1. Au₄Sn₂Se₃STe₂ in P1: PBEsol (remark: without LO-TO splitting) highest phonon wavenumber at q = 0 (without LO–TO splitting) 357 cm-1
2. BaSrGe₂O₆ in Fm3̄m: MACE-MPA-0 (machine-learned potential) (remark: without LO-TO splitting) highest phonon wavenumber at q = 0 (without LO–TO splitting) 658 cm-1
3. zircon-type ZrSiO₄, under biaxial strain of +4.5% in the (110) plane, other dimensions fixed: PBEsol (remark: without LO-TO splitting) highest phonon wavenumber at q = 0 (without LO–TO splitting) 871 cm-1; vs lab value: unstrained ZrSiO4 (zircon, tetragonal, I41/amd): highest zone-centre phonon = 1008 cm⁻¹ (Raman spectroscopy)
4. MoV₄ in I4/m, using the MoFe₄ cell parameters: r2SCAN (remark: without LO-TO splitting) highest phonon wavenumber at q = 0 (without LO–TO splitting) 321 cm-1
5. TiS in P6₃/mmc: MACE-MPA-0 (machine-learned potential) (remark: without LO-TO splitting) highest phonon wavenumber at q = 0 (without LO–TO splitting) 340 cm-1
6. LiInC in F4̄3m: PBEsol (remark: without LO-TO splitting) highest phonon wavenumber at q = 0 (without LO–TO splitting) 411 cm-1
7. FrK₃Br₄ in Cmmm, using the FrK₃Cl₄ cell parameters: HISS+SOC (remark: without LO-TO splitting) highest phonon wavenumber at q = 0 (without LO–TO splitting) 166 cm-1
8. SrAl₂O₄ in C2, ε_biax = -1.5% in the (010) plane: PBEsol (remark: without LO-TO splitting) highest phonon wavenumber at q = 0 (without LO–TO splitting) 902 cm-1
9. AlB₂N₃ in Cmc2₁, ε_biax = +3% in the (001) plane: r2SCAN (remark: without LO-TO splitting) highest phonon wavenumber at q = 0 (without LO–TO splitting) 1063 cm-1
10. Ta₃Pd in Cmmm: PET-OMAD-S (machine-learned potential) (remark: without LO-TO splitting) highest phonon wavenumber at q = 0 (without LO–TO splitting) 187 cm-1
11. KCd₂InSe₄ in I4̄2m, under biaxial strain of +3% in the (001) plane, other dimensions fixed: HSE06 (remark: doubtful: it relaxed to a cell whose proportions differ from the given one's by over 8%; without LO-TO splitting) highest phonon wavenumber at q = 0 (without LO–TO splitting) 197 cm-1
12. anti-Ruddlesden-Popper Ca₄P₂O: r2SCAN (remark: without LO-TO splitting) highest phonon wavenumber at q = 0 (without LO–TO splitting) 470 cm-1